DFT (PBE) run on C2Co3Ru3Sc2 (space group P-4m2, #115) finished: density = 7.971 g/cm³, mean distance to the nearest neighbour = 2.121 Å, lattice constant a = 3.957 Å, lattice constant c = 7.903 Å, mean distance from the Co site to its 2 nearest neighbours = 1.951 Å
DFT (PBE) run on calcite-type scandium borate finished: density = 3.347 g/cm³, mean distance to the nearest neighbour = 1.540 Å, lattice constant a = 4.801 Å, lattice constant c = 15.47 Å, mean distance from the Sc site to its 6 nearest neighbours = 2.147 Å [experiment: density 3.45 g/cm³ (calcite type), a = 4.75, c = 15.27 Å (calcite type)]
DFT (PBEsol) run on GaInO6Y2 (space group P-6m2, #187), +3% equibiaxial strain in (0001), other strain components zero finished: hole mass (harmonic mean over directions) = 1.136 m_e, mean in-plane stress, positive in tension = 9.352 GPa
DFT (PBEsol) run on Ba2O6PbSn (space group P4/mmm, #123), under uniaxial strain of +1.5% in the [100] direction finished: energy relative to the unstrained cell = 1.919 meV/atom, uniaxial stress, positive in tension = 2.850 GPa
Stillinger-Weber (force field) run on HgZnS2 (space group P3m1) finished: lowest optical phonon at the zone centre (negative if imaginary) = 74.44 cm⁻¹
PBE+D3(BJ) run on Ga4TeSe3 (space group P3m1) finished: volume = 25.7 Å³ per atom
RPBE run on Sn3N4 (space group I-43d) finished: theoretical band gap = 0.51 eV [experiment: Sn3N4 (γ, spinel, Fd-3m): band gap 1.55 eV]
revPBE run on GeSi (space group P63/mmc, #194), lattice parameters set to SiSn values (remark: doubtful) finished: mean Fermi velocity = 9.967 10⁵ m/s
DFT (PBE) run on Al8As3P5 (space group Pm, #6), lattice parameters set to Ga8P5As3 values finished: mean distance to the nearest neighbour = 2.401 Å, mean distance from the Al site to its 4 nearest neighbours = 2.422 Å
GW (G₀W₀@PBEsol) run on MgO4Zn3 (space group P3m1, #156), under uniaxial strain of +3% in the [0001] direction finished: theoretical band gap = 2.42 eV [experiment: MgO4Zn3 (alloy, P63mc): band gap 3.83 eV (film, optical absorption)]
DFT (PBE) run on CaO7Sr2Ti2 (space group I4mm, #107), strained +1.5% in shear between [001] and [110] (remark: doubtful: the cells may differ in a second way, such as a distortion that only some of them made, so their differences needn't come from the stated change) finished: mean distance to the nearest neighbour = 2.076 Å, shortest distance from Sr to its first shell of neighbours = 2.399 Å, longest distance from Sr to its first shell of neighbours = 2.831 Å
DFT (PBE) run on L12 Ni3Fe (space group Pm-3m), +2.4% biaxial strain in the (001) plane, other dimensions held finished: density of states within about 0.2 eV of the Fermi level = 0.749 states/eV per atom, mean Fermi velocity = 3.243 10⁵ m/s, spin polarisation near the Fermi level = -60.08 %, largest spin moment on one atom = 2.919 μB [experiment: unstrained Fe0.25Ni0.75 (Pm-3m): ordered moment 3.1 μB (single crystal, for Fe, 300 K, atomically ordered, neutron scattering)]
rev-vdW-DF2 run on lanthanum aluminum germanide (space group I41md, #109) finished: volume = 23.8 Å³ per atom [experiment: volume 23.23 Å³/atom (diffraction)]
DFT (PBE) run on Al4AsP2Sb (space group Pmm2, #25), at 6 GPa (remark: doubtful) finished: static permittivity = 11.2
DFT (PBEsol) run on GaInO3 (space group R-3c, #167) finished: volume = 10.8 Å³ per atom [experiment: GaInO3 (P63/mmc): volume 11.42 Å³/atom (diffraction)]
GFN1-xTB (tight binding) run on GeBi4Te7 (space group P-3m1), -1.5% uniaxial strain along [0001] finished: volume = 28.8 Å³ per atom
rSCAN run on AuSn2 (space group Fm-3m, #225), lattice parameters set to AuGa2 values (remark: doubtful) finished: mean Fermi velocity = 10.48 10⁵ m/s
DFT (r2SCAN) run on fluorite O2Pr (space group Fm-3m, #225) finished: net moment = 0.33 μB per atom
LDA+U run on Br6SnZn, nanosheet (remark: doubtful) finished: mean electron mass = 1.24 electron masses
DFT (PBE) run on Ge2N2O (space group Cmc21) finished: shear modulus (Hill average) = 59.78 GPa, Young's modulus (Hill average) = 143.5 GPa
WC run on Al2LaLuO6 (space group R32, #155) finished: theoretical smallest direct gap = 4.815 eV
DFT (r2SCAN) run on sodium octafluoroprotactinate(V) (space group I4/mmm, #139), +2.4% [001] uniaxial strain, lateral dimensions fixed finished: mean distance to the nearest neighbour = 2.264 Å, shortest distance from Pa to its first shell of neighbours = 2.211 Å, longest distance from Pa to its first shell of neighbours = 2.211 Å
GLLB-SC run on AlB3N4 (space group Imm2, #44), at 4.5 GPa (remark: doubtful) finished: hole mass (harmonic mean over directions) = 1.231 m_e
DFT (PBE) run on CoFe2MnNi8 (space group Pmm2, #25), under uniaxial strain of +2.4% in the [010] direction finished: longest distance from Co to its first shell of neighbours = 2.577 Å, mean transverse strain = -0.775 %
DFT (PBE) run on Ag4AlGaLa2 (space group R-3m, #166) finished: theoretical band gap = 0.00 eV
HSE06@PBE run on zircon-type ZrSiO4, +1.5% equibiaxial strain in (001), other strain components zero finished: theoretical band gap = 6.72 eV [experiment: unstrained ZrSiO4 (body-centred tetragonal, I41/amd): band gap 6.5 eV (approximate experimental value)]
DFT (r2SCAN) run on AgCu (space group P3m1, #156), -2.25% equibiaxial strain in (11-20), other strain components zero finished: mean distance to the nearest neighbour = 2.560 Å, shortest distance from Cu to its first shell of neighbours = 2.451 Å, longest distance from Cu to its first shell of neighbours = 2.769 Å
MACE-MPA-0 (machine-learned potential) run on CO6Si2 (space group C222, #21) finished: volume = 11.8 Å³ per atom
DFT (PBE) run on P2Pb2S7 (space group C2, #5), under uniaxial strain of +0.5% in the [001] direction (remark: doubtful: it relaxed to a cell whose proportions differ from the given one's by over 8%) finished: volume = 27.3 Å³ per atom
LDA (VWN) run on molybdenum ditelluride, nanosheet finished: theoretical band gap = 1.21 eV
DFT (PBE) run on CaO4Rh2 (space group Fd-3m, #227) finished: hole mass (harmonic mean over directions) = 2.299 m_e
WC run on hcp iridium (remark: doubtful) finished: mean Fermi velocity = 5.275 10⁵ m/s